When Sn<sub>3</sub>Si<sub>3</sub>C<sub>4</sub>Ge<sub>2</sub> (P3m1, trigonal) (+1% uniaxial deformation along [1-100]) is calculated with vdW-DF-cx, the density of electronic states g(E) within roughly 0.4 eV on either side of the Fermi level is 0.148 states/eV per atom. When CaIrO3 (Cmcm) (+0.8% biaxial strain in the (001) plane) is calculated with DFT-PBEsol, the density of electronic states g(E) within roughly 0.2 eV on either side of the Fermi level is 0.566 states/eV per atom, the spin polarization P close to the Fermi level is -9.84 %, the largest atomic spin magnetic moment is 0.231 μB, the strain energy per atom is 1.494 meV/atom and the average in-plane stress (tensile positive) is 2.886 GPa. We ran SevenNet-0 (machine-learned potential) on BaSrTi<sub>2</sub>O<sub>6</sub> (Amm2, orthorhombic) and found that its V/N is 13.0 Å^3/atom. We ran r2SCAN+rVV10 on HS (F-43m, cubic) and found that its theoretical band gap E<sub>g</sub> is 0.00 eV. When ScAlB2N4 (P3m1) is calculated with DFT (LDA), the formation energy per atom is -1.19 eV/atom. We ran r2SCAN0 on HfTiO4 (I41/amd) and found that its theoretical band gap E<sub>g</sub> is 6.42 eV. When HfTiO4 (orthorhombic, Pbcn) is measured, the optical gap is 3.42 eV (film, annealed, indirect allowed transition, XPS Hf:Ti 0.38:0.62, optical absorption). When Sn<sub>2</sub>GeSi<sub>3</sub>N<sub>8</sub> (Pm, monoclinic) (-2% (001) biaxial strain) is calculated with DFT-PBEsol (remark: doubtful), the hole conductivity effective mass (directional harmonic mean) is 4.180 m_0. We ran DFT-PBE on fcc Cu and found that its B<sub>0</sub> is 138 GPa. Experimentally, Cu (Fm-3m) has a bulk modulus of 133 GPa (fcc). We ran DFT-r2SCAN on NaBiO<sub>2</sub> (R-3m, rhombohedral) and found that its theoretical band gap E<sub>g</sub> is 1.32 eV. When ZnMnSeTe (Pm, monoclinic) is calculated with DFT-PBE, the theoretical band gap E<sub>g</sub> is 0.00 eV. We ran DFT-PBEsol on InF3 (R-3c) (started as R32) and found that its V/N is 14.9 Å^3/atom. When InF3 (R-3c) is measured, the volume is 15.19 Å³/atom (diffraction). We ran DFT-PBEsol on WMoN<sub>2</sub> (Pmm2, orthorhombic) (+1.5% uniaxial deformation along [010]) (remark: without LO-TO splitting) and found that its highest-frequency Γ mode without LO–TO splitting is 584 1/cm. When HfGe<sub>3</sub>O<sub>8</sub> (I4/mmm, tetragonal) is calculated with DFT-r2SCAN, the formation energy per atom is -1.63 eV/atom. We ran DFT-PBE on NaBi (P4/mmm) (at 1 GPa) and found that its lowest zone-centre optic mode frequency (negative when imaginary) is 109.7 1/cm. We ran revPBE on Ga5AlAs6 (Cm) and found that its hole conductivity effective mass (directional harmonic mean) is 0.069 m_0. When MnP-type NiSi (Pnma, orthorhombic) (pressure: 10 GPa) is calculated with DFT-PBE, the density of electronic states g(E) within roughly 0.2 eV on either side of the Fermi level is 0.255 states/eV per atom.